Calculated properties

| formula | symmetry | system | theory | remark | result | lab value |
|---|---|---|---|---|---|---|
| Sr2ZrPbO6 | P4/mmm | - | PBE | - | lowest optical-branch frequency at the BZ center (negative for an imaginary mode) -49.21 cm⁻¹ | - |
| FeCoSi$_{4}$ | R$\bar{3}$m | pressurized to 10 GPa | PBEsol | - | volume strain ε$_{V}$ -4.596 % | - |
| CdAlGaS$_{4}$ | P2 | +2% axial strain along [100] at fixed cross-section | PBE | - | mean nearest-neighbour distance 2.333 Å; minimum first-shell coordination distance d$_{min}$ of Cd 2.580 Å; maximum distance from Cd to its first-shell neighbors 2.584 Å | - |
| MgCu2HfTe4 | I-4 | - | PET-MAD-S 1.6 (machine-learned potential) | without LO-TO splitting | highest optical phonon frequency at Γ 241 cm⁻¹ | - |
| Re$_{2}$CoB$_{2}$ | P4/mbm | - | PBEsol | - | near-Fermi-level density of states (DOS, window half-width ≈ 0.2 eV) 0.633 states/eV per atom | - |
| ordered In$_{0.25}$Ga$_{0.75}$Se | P3m1 | constrained to the InGa$_{3}$S$_{4}$ lattice | PBE+D3(BJ) | - | mean nearest-neighbour distance 2.459 Å; Se-site bond length averaged over the 3 nearest neighbours 2.468 Å | - |
| CdZn3O4 | R3m | - | MACE-MPA-0 (machine-learned potential) | - | isotropic shear modulus μ (Hill approximation) 32.21 GPa; aggregate Young's modulus Y (VRH) 88.24 GPa; elastic stiffness coefficient c$_{11}$ 165.9 GPa; elastic stiffness coefficient c$_{12}$ 83.52 GPa; elastic stiffness coefficient c$_{13}$ 79.63 GPa; elastic stiffness coefficient c$_{33}$ 200.9 GPa | - |
| CdSiO$_{3}$ | C2/m | - | PBEsol | - | calculated electronic band gap 1.79 eV | CdSiO3 (P21/c): band gap 5.1 eV (powder, 10 K, synchrotron UV-VUV luminescence excitation edge) |
| ordered Ga$_{0.2}$Al$_{0.8}$As | R3m | +3.6% (0001) biaxial strain, out-of-plane dimension fixed | PBE | - | calculated electronic band gap 0.52 eV | - |
| ordered Ta$_{0.25}$Nb$_{0.75}$N | P$\bar{6}$m2 | - | PBE | - | cell volume per atom 10.7 Å3/atom | - |
| SnMoS$_{2}$Se$_{2}$ | P$\bar{6}$m2 | +3% (0001) biaxial strain, out-of-plane dimension fixed | LDA | without LO-TO splitting | highest optical phonon frequency at Γ 348 cm⁻¹ | - |
| Ti$_{3}$NO$_{3}$ | R$\bar{3}$m | - | MACE-MPA-0 (machine-learned potential) | - | elastic stiffness coefficient c$_{44}$ 47.80 GPa | - |
| InGa3P4 | Amm2 | - | PBEsol0 | - | calculated min. direct gap 2.343 eV | - |
| rutile GeO$_{2}$ | - | applied [100]–[001] shear of +4.5% | PBEsol | - | E$_{strain}$ 8.502 meV atom⁻¹; shear stress τ 6.376 GPa | - |
| ZnGeN$_{2}$ | Ima2 | - | PBEsol | - | formation enthalpy 0.13 eV per atom | - |
| BiSbSe$_{3}$ | - | sheet, biaxial in-plane strain ε = +2.4% | PBE | - | E$_{strain}$ 8.430 meV atom⁻¹; average in-plane stress (tensile positive) 1.852 N/m | - |